crystal & symmetry & system & functional & remark & computed VBM–CBM gap [eV] & experimental value \\
\hline
MgZn4S3Te2 & Cm & - & r²SCAN & - & 1.81 & - \\
HfSeH2 & R3m & -2.25% biaxial strain in the (0001) plane & GW (G0W0 from HSE06) & - & 1.32 & - \\
PtNiSi & No. 216 & in the unit cell of PtPdSi & r²SCAN & - & 0.00 & unstrained PtNiSi (P-62m): band gap = 0 eV (metallic, no gap) \\
HgAsP & No. 156 & - & HSEsol & doubtful: so small a gap may close between the k-points & 0.03 & - \\
CdBe3S4 & No. 160 & at a pressure of 0.5 GPa & r²SCAN & - & 2.37 & - \\
Rb2TeSOF4 & No. 8 & - & DD-RSH-CAM+SOC & - & 5.91 & - \\
Rb2AuH5 & No. 107 & +1.2% isotropic strain within the (001) plane & mBJ & - & 2.80 & - \\
In2AlP3 & P-3m1 & -3% biaxial strain in the (0001) plane & PBEsol & - & 0.00 & - \\
PdPtSi2 & Pmc21 & - & HSE06 & - & 0.00 & - \\
Sc2CF2 & R-3m & +0.75% biaxial strain in the (0001) plane & HISS & - & 2.31 & - \\
SiPt & No. 221 & - & HSE06 & - & 0.00 & SiPt (B31, Pnma): band gap = 0 eV (a metal, no gap) \\
LiFeBr4 & No. 82 & - & HSE06 & - & 3.08 & - \\
YCd2 & No. 191 & - & r²SCAN & - & 0.00 & - \\
AlB2-type YB2 & - & - & r²SCAN-L & - & 0.00 & band gap = 0 eV (metallic, no gap) \\
KCa2InBr6 & No. 146 & - & B1WC & - & 4.37 & - \\
ScPd2Ag & No. 123 & - & HSE06 & - & 0.00 & - \\
CsCl-type RuSi & Pm-3m & +2.25% shear strain between [110] and [001] & HSE06 & - & 0.00 & unstrained RuSi (P213): band gap = 0.31 eV (activated resistivity) \\
Ruddlesden-Popper K3Zn2F7 & - & +0.8% isotropic strain within the (100) plane & r²SCAN50 & - & 10.78 & - \\
Sr2HfO4 & Pbam & - & PBEsol & - & 3.40 & - \\
hexagonal TiB2 & - & +2.4% isotropic strain within the (10-10) plane & HSEsol & - & 0.00 & unstrained TiB2 (P6/mmm): band gap = 0 eV (a metal, no gap) \\
Pb4CdS3Se2 & No. 107 & - & r²SCAN & - & 0.53 & - \\
BaZnAsF & No. 129 & - & rev-vdW-DF2 & - & 0.18 & - \\
GaIn4As3Sb2 & No. 160 & - & optB88-vdW & - & 0.00 & - \\
TaV3CN3 & No. 99 & - & HSE06 & - & 0.00 & - \\